GLLB-SC predicts that Ga4NAs2Sb [I-42m] has a me* of 0.05 m₀. DFT (PBEsol) predicts that N1 Nb1 O2 Sr1 [P4mm] has a computed band gap of 1.11 eV. Experiment gives N1 Nb1 O2 Sr1 (alloy, I4/mcm) a band gap of 1.9 eV (optical absorption edge). DFT (r2SCAN) gives Al4P2AsSb [R3m] a formation enthalpy of -0.53 eV/atom. MS2 predicts that LiYS2 [P-3m1] has a V/N of 20.5 Å³ per atom. DD-r2SCANH gives rhombohedral indium(II) selenide a computed Eg (direct) of 1.427 eV. In the lab, it shows a smallest direct gap of 1.35 eV (rhombohedral). rVV10 predicts that S7 Se1 W2 Zr2 [P3m1] (on the lattice of W2Mo2S7Se) has a computed band gap of 0.00 eV. DFT (PBEsol) predicts that Cl1 La2 O1 [R-3m] has an incompressibility of 86 GPa. hybrid DFT (HSE06) gives Au2CdSiSeTe3 [Cm] a me* of 0.06 m₀. HSE03 predicts that titanium palladium germanide (TiPdGe) [P-62m] has a computed band gap of 0.00 eV. DFT (LDA) gives scandium gallium nitride (ScGaN2) [Cmmm] a formation enthalpy of -1.27 eV/atom. vdW-DF-C09 predicts that IrCd2 intermetallic [Fm-3m] has a V/N of 20.7 Å³ per atom. LDA (VWN) gives sodium hexachlorozirconate(IV) (Na2ZrCl6) [R-3] a computed Eg (direct) of 3.558 eV.